Computed values

RhNb (P4/mmm), Cu replacing Rh (CuRh), 1 of 16 replaced | N12 (remark: doubtful: it includes the strain energy of another functional's geometry) | substitutional energy 1.01 eV
IrPt3 (Pm-3m), neutral Ir vacancy, 32-atom cell | PBEsol | DOS within ~0.4 eV of E_F 1.462 states/eV per atom
As5Te7I (P1), Se replacing As (SeAs) (site 1 of 5), 1 of 10 replaced | LDA (remark: doubtful: it includes the strain energy of another functional's geometry) | substitutional energy 0.52 eV
ZnPd6Si (I4/mmm) | PBEsol | compression modulus 193 GPa
Cu2Ga4P2Se3S (C2) | PBEsol | transverse elastic wave velocity in the polycrystal 2.736 km s⁻¹ | Debye temperature (elastic) 332.4 K
Sr5Ca2 (C2/m), (001) surface, 9.1 Å film | HSE06 | electron work function 2.52 eV
Li6LaCeBi4 (C2/m) | HISS | net magnetization 0.08 μB per atom
In8N3As5 (I-4m2), Sb replacing As (SbAs) (site 2 of 2), 1 of 10 replaced | r2SCAN | substitutional energy 1.00 eV
CaC4O4(110) surface (I41/amd), slab thickness = 7.3 Å | PBEsol+D3(BJ) | calculated direct gap E_g,dir 3.338 eV
antifluorite Rb2O(110) surface, slab thickness = 14.2 Å | HISS | E_vac − E_CBM 0.84 eV
SnZnBa(11-20) surface (P63/mmc), slab thickness = 9.3 Å | PBEsol | E_vac − E_CBM 3.07 eV
Ga4InNAs4 (R3m), Al replacing Ga (AlGa) (site 1 of 4), 1 of 16 replaced | AM05 (remark: doubtful: it includes the strain energy of another functional's geometry) | substitutional energy -0.15 eV
BaBi2O6 (P-31m), (11-20) surface, 11.2 Å film | mBEEF | E_vac − E_CBM 5.86 eV
SnHfGe2O8 (Cmmm) | vdW-DF3-opt2 | electron effective mass m* 0.28 m0
Cs2PtH4 (P42/mnm), Cu substituting for Pt, 1 in 4 | PET-OMat-S+D3(BJ) (machine-learned potential) | substitutional energy 2.42 eV
SiSn (P-3m1), (10-10) surface, 14.7 Å film, hydrogen-capped | PBEsol | E_vac − E_CBM 3.84 eV
Nb2Ca2O7 (C2/m) | PBEsol | Debye temperature (elastic) 383.4 K
Ba2SeTe(110) surface (P4/mmm), slab thickness = 13.5 Å | r2SCAN | surface energy per unit area 0.29 J m-2
GaSeF (Pnnm) | PBEsol+D3(BJ) | calculated direct gap E_g,dir 2.624 eV
ScLiC2O6 (R-3), neutral vacant C site (VC), supercell size: 30 atoms | HSE06 | average outward movement of the atoms coordinating the defect site -0.172 Å | maximum atomic displacement in the host lattice 0.862 Å
VMoWSe6 (Cm) | r2SCAN (remark: doubtful: it includes the strain energy of another functional's geometry) | formation energy per atom -0.71 eV/atom
In2La6N (Fm-3m), O replacing N (ON), 1 of 4 replaced | HSE06 | DOS within ~0.4 eV of E_F 0.666 states/eV per atom
Ag7CuRh6 (Amm2) | r2SCAN | mean Ag–neighbor distance (12 nearest neighbors) 2.832 Å
InAgAu(001) surface (P4/nmm), slab thickness = 8.7 Å | HSE06 | DOS within ~0.2 eV of E_F 0.257 states/eV per atom
AlCu2 (P-3m1) | PET-OMAD-S (machine-learned potential) | volume per atom 12.3 Å³ per atom
ZnSrO2 (P3121), P replacing O (PO), 1 of 18 replaced | HSE06 (remark: doubtful) | calculated largest eigenvalue gap in the neighborhood of the Fermi level 1.530 eV; vs measured: ZnSrO2 (Pnma): band gap = 3.95 eV (nanostructure, optical absorption edge)
CuPtNb (P-6m2) | PBEsol | DOS within ~0.2 eV of E_F 0.656 states/eV per atom | average Fermi velocity 5.116 10⁵ m/s | Voigt–Reuss–Hill shear modulus 85.52 GPa | Young's modulus E in the Hill approximation 228.4 GPa | elastic stiffness coefficient c11 386.9 GPa | elastic stiffness coefficient c12 214.1 GPa
Al2GaCuIr2Ti3(010) surface (Amm2), slab thickness = 12.4 Å | PET-MAD-S 1.6 (machine-learned potential) | surface energy per unit area 2.39 J m-2
RuNiSi (Pnma), (001) surface, 10.4 Å film | LDA | electron work function 5.02 eV
TlAsS2 (P-1), ultrathin sheet, N = 2 layers | SG4 | E_vac − E_CBM 3.46 eV
ScY2As2 (P4/mbm), neutral vacant Y site (VY), supercell size: 30 atoms | LDA | DOS within ~0.4 eV of E_F 0.700 states/eV per atom
Ta5Si3 (Fmmm), Cu substituting for Si (10-fold site), 1 in 12 | GAM (remark: doubtful: it includes the strain energy of another functional's geometry) | substitutional energy 2.61 eV